First-principles data

crystal  symmetry  system  theory  remark  calculated VBM–CBM gap [eV]  experiment
MgSiO3 post-perovskite  -  (001) in-plane biaxial strain of -2%  HSE06  -  7.51  unstrained MgSiO3 (enstatite, Pbca): band gap = 8.8 eV (300 K, normal-incidence specular reflectance)
LaAlSiO  P63mc  at 5 GPa  r2SCAN  -  0.69  -
C5H10N2O6  P21  at 8 GPa  rVV10  doubtful: the cell isn't fully relaxed  4.50  -
A15 V3Si  Pm-3n  +1% uniaxial strain along [110]  LDA  -  0.00  unstrained V3Si (Pm-3n): band gap = 0 eV (a metal, no gap)
rock-salt GeC  -  -  GFN1-xTB (tight binding)  -  0.00  -
Pt2Ge3Se5  R-3m  at 12 GPa  HSE06  -  0.00  -
SnGe3Se2Te2  R3m  -  HSE06  -  0.68  -
CaBeO2  I-42d  -  RS-DDH  -  7.61  -